The (011) surface of AgAlTeS in I2_12_12_1 was studied in r²SCAN, where its surface energy σ equals 0.42 J/m^2. TbMoB4 in Pbam was studied in HSE, where its volume equals 10.5 A^3/atom. Within r²SCAN, perovskite CaRhO3 in Pnma is found to have a magnetic moment of 0.20 μ_B/atom. scheelite-type TbVO4 was studied in r²SCAN, where its formation energy from the elements equals -3.29 eV/atom. aragonite (CaCO3) was studied in DD-r2SCANH, where its difference between the lowest direct and fundamental band gaps (E_dir − E_g) in DD-r2SCANH equals 0.01 eV. Within r²SCAN, Ti4N in Pm-3m is found to have a calculated density of 4.75 g/cm3, a signed distance to the hull of all other phases (positive above) of 58 meV/atom, a cohesive energy E_c of 5.52 eV/atom and an electronic DOS g(E_F) of 0.64 per eV per atom. The (11-23) surface of In3O3N in R-3m was studied in DD-RSH-CAM, as a correction to r2SCAN (remark: about 0.3 eV less on a face of like energy), where its E_vac − E_CBM (DD-RSH-CAM) equals 4.68 eV and its E_vac − E_VBM (DD-RSH-CAM, lowest-energy surface) equals 6.65 eV. Within the study of doping limits (r2SCAN+rVV10, against HSE06's band edges), CdIn4As4Se in R3m is found to have an n-type doping limit below the conduction band minimum of -0.60 eV and a p-type doping limit above the VBM of 0.15 eV. Within r²SCAN, the (130) surface of ordered Hg0.8Cd0.2Se in I-4 is found to have a surface energy σ of 0.27 J/m^2. Within r²SCAN, Zr4CoBi2 in I4/mcm is found to have a magnetic moment of 0.00 μ_B/atom. Within r²SCAN, ordered In0.25Ga0.75As in I-42m is found to have a calculated density of 5.38 g/cm3, a signed distance to the hull of all other phases (positive above) of 12 meV/atom and a cohesive energy E_c of 3.23 eV/atom. The (110) surface of zinc-blende AlP in F-43m (atoms: as cut) was studied in r2SCAN+rVV10, where its semilocal ionization energy equals 5.34 eV and its E_vac − E_CBM (semilocal DFT) equals 3.47 eV. Within r²SCAN, the (131) surface of HoNiSi2 in Cmcm (treated as non-magnetic) is found to have an E_vac − E_F of 4.10 eV. Y4AsTe3 in Cmmm was studied in r2SCAN+rVV10, where its shear modulus G equals 38 GPa and its Young's modulus E equals 97 GPa. The (101) surface of L10 FePd was studied in RPA, on RPBE's structures, where its adsorption energy ΔE_ads of H at the random-phase approximation (RPA) level equals -0.27 eV. Within r²SCAN, Pr3ErO6 in Ia-3 is found to have a volume of 16.9 A^3/atom. The (001) surface of Cd2InBi5 in Cm was studied in r2SCAN+rVV10, where its surface energy σ equals 0.50 J/m^2. Within r²SCAN, shandite Ni3Sn2S2 is found to have a magnetic moment of 0.00 μ_B/atom. Within DD-RSH-CAM with spin-orbit coupling, Cd2GeS4 in I-42m is found to have a computed DD-RSH-CAM E_g(min. direct) − E_g(fundamental) of 0.13 eV. Within r²SCAN, Na15Pb4 in I-43d (remark: the magnetic order is undecided) is found to have a magnetic moment of 0.04 μ_B/atom. MgSc2Se4 spinel was studied in an optimally tuned hybrid (PBE-based), where its short-range HFX fraction α_SR (tuned) equals 36.8 % and its spread of the WF selected for tuning equals 2.42 Å². Within HSE, BaAg2Te2 in Pnma is found to have a computed bandgap of 1.46 eV. AgAsTeO6 in P-31c was studied in r²SCAN, where its magnetic moment equals 0.00 μ_B/atom. Within r²SCAN, ZrNF in P2_1/c is found to have a magnetic moment of 0.00 μ_B/atom. Within r²SCAN, K2TiSi3O9 in R3 is found to have a calculated density of 2.73 g/cm3, a signed distance to the hull of all other phases (positive above) of 5 meV/atom and a cohesive energy E_c of 6.03 eV/atom. Cr3C2 in Cmcm was studied in r²SCAN, where its volume equals 9.2 A^3/atom. Experiment gives Cr3C2 (Pnma) a volume of 8.98 Å³/atom (diffraction). Ca4IrO6 in R-3c was studied in HSE (remark: the magnetic order is undecided), where its largest atom-resolved magnetic moment equals 0.50 Bohr magnetons, its saturation magnetization equals 0.08 T and its FM stabilisation energy against the most favourable competing order equals -1 meV per magnetic atom. In the lab, it shows an ordered moment of 0.42 μB (for Ir, 4 K, neutron powder diffraction). Within LDA, La4CoIn in C2/m is found to have a magnetic moment of 0.00 μ_B/atom. Within r2SCAN+rVV10, Sc5Se4 in I4/m is found to have a bulk modulus B of 65 GPa. MgHg2CdS4 in I-42m was studied in HSE06 with spin-orbit coupling, where its computed bandgap equals 1.72 eV. Within r²SCAN, the (100) surface of Cd5TeS4 in I-4m2 (remark: on (100), C next to Cd, H to Cd and S) is found to have a r2SCAN E_act for CH4_ads dissociation of 2.11 eV, a r2SCAN CH4(g) dissociative chemisorption barrier of 1.97 eV and a r²SCAN transition state energy for dissociative chemisorption of CH4 of 1.97 eV. Within HSE, Sr3Pd2O5 in Immm is found to have a computed bandgap of 1.47 eV.